formula, symmetry, method, result, expt.
Ag3BeCuSSe7Si2Zn, "P1, triclinic", HSE06 hybrid DFT, computed minimum direct band gap 2.36 eV, -
Be2MgO3, "Pnma, orthorhombic", HSE06 hybrid DFT, computed minimum direct band gap 7.25 eV; D_calc 2.95 g cm⁻³; energy above the lowest-energy combination of other phases 63 meV atom⁻¹, -
AlSbO4, P21/c, HSE06 hybrid DFT, computed minimum direct band gap 3.81 eV, -
Pb4MgSe5, I4/m, HSE06 hybrid DFT, computed minimum direct band gap 1.43 eV, -
NaTaMoO6, P1, r2SCAN+U, computed minimum direct band gap 2.20 eV, -
antimony tritelluride, "C2/m, monoclinic", HSE06 hybrid DFT, computed minimum direct band gap 0.78 eV, -
Ga2Al3B3O12, P21/c, HSE06 hybrid DFT, computed minimum direct band gap 6.51 eV, -
sphalerite-type cadmium(II) telluride, -, HSE06 hybrid DFT, computed minimum direct band gap 1.56 eV, band gap = 1.45 eV (298 K)
BiScO3, R3c, HSE06 hybrid DFT, computed minimum direct band gap 4.36 eV, -
lithium gallium disulfide, "Pna2_1, orthorhombic", HSE06 hybrid DFT, computed minimum direct band gap 4.23 eV; D_calc 2.90 g cm⁻³; energy above the lowest-energy combination of other phases -107 meV atom⁻¹, "band gap = 4.15 eV (orthorhombic Pna21, single crystal, optical absorption), density = 2.94 g/cm³ (calculated X-ray density)"
Al4N4OZn, "Cmc2_1, orthorhombic", r2SCAN meta-GGA, computed minimum direct band gap 3.47 eV, -
O8Te3, "C2, monoclinic", HSE06 hybrid DFT, computed minimum direct band gap 2.69 eV; D_calc 5.69 g cm⁻³; energy above the lowest-energy combination of other phases 10 meV atom⁻¹, -
BaS4Y2, "Pnma, orthorhombic", HSE06 hybrid DFT, computed minimum direct band gap 2.69 eV, -
perovskite calcium hafnium oxide, -, HSE06 hybrid DFT, computed minimum direct band gap 6.15 eV; computed electronic band gap Eg with SOC included 6.09 eV; D_calc 6.96 g cm⁻³; energy above the lowest-energy combination of other phases -34 meV atom⁻¹, -
tellurium(IV) oxide, "I4_1md, tetragonal", HSE06 hybrid DFT, computed minimum direct band gap 4.82 eV; computed electronic band gap Eg with SOC included 4.19 eV; D_calc 5.02 g cm⁻³; energy above the lowest-energy combination of other phases 58 meV atom⁻¹, "TeO2 (alpha-TeO2 (paratellurite), P41212): smallest direct gap = 3.79 eV (powder, diffuse reflectance spectroscopy); TeO2 (amorphous): optical gap = 3.79 eV (UV optical absorption); TeO2 (α (paratellurite), P41212): density = 6 g/cm³ (single crystal)"
Cu4Re6S8Te3, "R-3c, rhombohedral", r2SCAN meta-GGA, computed minimum direct band gap 1.09 eV, -